TlSiTe2 [C2/m, no. 12], non-spin-polarized / DFT (r2SCAN) / volume 36.0 Å³ per atom
W2OsB2 [Cmmm, no. 65], non-spin-polarized / DFT (r2SCAN) / volume 11.2 Å³ per atom
sodium tetrafluoroferrate (NaFeF4) [P2_1/c, no. 14] / DFT (r2SCAN) / volume 12.8 Å³ per atom
Tl2SrTa2O7 [I4/mmm, no. 139] / r²SCAN+rVV10 / volume 14.9 Å³ per atom
CuAuIn2Te4 [P-42m, no. 111] / r²SCAN+rVV10 / volume 31.6 Å³ per atom
Rh3Be4 [C2/m, no. 12] / DFT (r2SCAN) / volume 10.2 Å³ per atom
ordered Na0.5Li0.5VCl3 [P312, no. 149] / r²SCAN+U / volume 21.3 Å³ per atom
Be4In5Ir3S16 [P-1] / hybrid DFT (HSE06) / volume 18.8 Å³ per atom
KPt4Ge [Cmcm, no. 63] / DFT (r2SCAN) / volume 19.9 Å³ per atom
Mg3TeSe2 [R3m, no. 160] / HSEsol / volume 28.1 Å³ per atom
GaV3O6 [P1, no. 1] / r²SCAN+U+rVV10 / volume 10.0 Å³ per atom
Lu4B2O9 [P2_1/c, no. 14] / hybrid DFT (HSE06) / volume 11.4 Å³ per atom
Cu3MnO5 [P2/m, no. 10] / DFT (r2SCAN) / volume 10.2 Å³ per atom
ScMnCo [Imma, no. 74] / DFT (r2SCAN) / volume 15.0 Å³ per atom
LiLuO2 [I41/amd] / hybrid DFT (HSE06) / volume 12.0 Å³ per atom
La3HfAs5 [P6_3/mcm, no. 193] / DFT (r2SCAN) / volume 24.1 Å³ per atom
Bi2Al5Se8Br5 [P3m1] / r²SCAN+D4 / volume 28.4 Å³ per atom
iron(II) telluride (FeTe) [Amm2, no. 38] / r²SCAN+rVV10 / volume 20.6 Å³ per atom [experimental value: FeTe (P63/mmc): volume = 17.67 Å³/atom (diffraction)]
MoTcFeB2 [Cmmm] / DFT-PBE / volume 10.3 Å³ per atom
KBiCl2F6 [P6_3/mmc, no. 194] / DFT (r2SCAN) / volume 20.4 Å³ per atom
ErIr3Si2 [Imma, no. 74] / DFT-PBE / volume 16.1 Å³ per atom
SrLa3Al7Si [R3m, no. 160] / DFT (r2SCAN) / volume 22.2 Å³ per atom
ZrRe3B4 [P6_3/m, no. 176] / DFT-PBE / volume 10.9 Å³ per atom
PmCuSi [P-62m, no. 189] / DFT (r2SCAN) / volume 19.3 Å³ per atom
Li2SrMgF6 [R3] / hybrid DFT (HSE06) / volume 11.8 Å³ per atom
GeH3Br [Cmc2_1, no. 36] / r²SCAN+D4 / volume 17.6 Å³ per atom
SrFe2Si2O8 [P-3, no. 147] / r²SCAN+U / volume 14.6 Å³ per atom
UPH [P-6m2, no. 187] / r²SCAN+rVV10 / volume 15.8 Å³ per atom
Co8Al [R-3, no. 148] / DFT (r2SCAN) / volume 11.2 Å³ per atom
LaPt [P6_3/mmc, no. 194] / DFT (r2SCAN) / volume 26.6 Å³ per atom
Cs2Se3 [Cmc2_1, no. 36] / DFT-PBE / volume 40.7 Å³ per atom [experimental value: volume = 37.86 Å³/atom (diffraction)]
BaAuSb [P63/mmc] / DFT-PBE / volume 31.8 Å³ per atom [experimental value: volume = 30.23 Å³/atom (diffraction)]